[HSE06] β-CSi(110) surface, 10.8 Å film, hydrogen-capped: conduction band minimum below the vacuum level = 2.98 eV
[HSE06@PBE] CdCl₂ (R3̄m), atomically thin sheet, 4 layers: conduction band minimum below the vacuum level = 4.05 eV
[PBE] CCaN₂(112̄0) surface (R3̄m), 7.4 Å film: conduction band minimum below the vacuum level = 1.69 eV
[LDA] ordered Mg₀.₅Zn₀.₅O(110) surface (P4/mmm), 4.2 Å film: conduction band minimum below the vacuum level = 3.10 eV
[PBEsol] PtS₂ (P3̄m1), atomically thin sheet, 2 layers: conduction band minimum below the vacuum level = 4.83 eV
[LDA] LuO₃Sc(112̄0) surface (P3m1), 5.1 Å film: conduction band minimum below the vacuum level = 1.92 eV
[PBE] Al₂NP(112̄0) surface (R3m), 5.2 Å film: conduction band minimum below the vacuum level = 4.36 eV
[PBE0@PBE] zinc-blende GaP(110) surface (F4̄3m), 5.8 Å film: conduction band minimum below the vacuum level = 4.40 eV [experiment: electron affinity = 3.74 eV ((110) face, photoemission ionisation energy less the band gap)]
[PBEsol] HfO₃Sr(100) surface (Pnma), 8.7 Å film: conduction band minimum below the vacuum level = 2.25 eV
[PBEsol] Sr2MgB2O6 (C2/m), (100) surface, 8.0 Å film: conduction band minimum below the vacuum level = 1.12 eV
[PW91] Li3PS4 (I-42m), (100) surface, 11.1 Å film: conduction band minimum below the vacuum level = 3.48 eV
[PBEsol] tetragonal O₂Zr(100) surface, 3.6 Å film: conduction band minimum below the vacuum level = 2.62 eV [experiment: O2Zr (phase not stated): electron affinity = 2.07 eV]